At the DFT-r2SCAN level, YMn3O5 in P3m1 (remark: the magnetic order is undecided) shows a maximum local magnetic moment of 3.91 μB and a magnetisation μ_0M of 0.00 T.
At the DFT-r2SCAN level, PdHfO₄ in Pca2₁ shows a volume per atom of 11 Å³/atom.
At the DFT-r2SCAN level, Sc₂Ga₃N₅ in P6₃/mmc shows a mass per unit volume of 5.14 g/cm³, an energy relative to competing phases of 281 meV atom⁻¹ and a cohesive energy E_c of 5.03 eV atom⁻¹.
At the r2SCAN+rVV10 level, RhZrSbSe₅ in Pnma shows a volume per atom of 25 Å³/atom.
At the r2SCAN+rVV10 level, CsCe(BO3)(CO3) in Cc shows a volume per atom of 14 Å³/atom.
As measured, SbAs (R-3m) has a volume of 25.35 Å³/atom (diffraction). At the r2SCAN+rVV10 level, SbAs in Pnma shows a volume per atom of 27 Å³/atom.
At the DFT-r2SCAN level, Zr₄TaWTc₄C₅ in P4mm shows a volume per atom of 13 Å³/atom.
At the r2SCAN+U level, TiGeO₂ in P2/m shows a volume per atom of 14 Å³/atom.
At the DFT-r2SCAN level, perovskite LaNiO₃ in R-3c shows a G-modulus of 80 GPa and a Young's modulus (Y) of 209 GPa.
At the r2SCAN+U level, AgMo2O2(PO4)(P2O7) in P21/c shows a bulk elastic modulus of 63 GPa.
According to G0W0 with the Bethe-Salpeter equation (from r2SCAN), Mg2ScNbO6 in R3 has a theoretical E_g^opt (G0W0+BSE) of 4.98 eV, a lowest direct excitonic transition energy from G₀W₀ and the Bethe–Salpeter equation of 5.03 eV and a theoretical exciton binding energy included in the optical gap of 1.35 eV.
In the lab, FePS3 (C2/m) shows a density of 3.1 g/cm³ (X-ray density, X-ray diffraction). At the r2SCAN+rVV10 level, FePS3 in C2/m shows a mass per unit volume of 3.15 g/cm³, an energy relative to competing phases of 6 meV atom⁻¹ and a cohesive energy E_c of 3.96 eV atom⁻¹.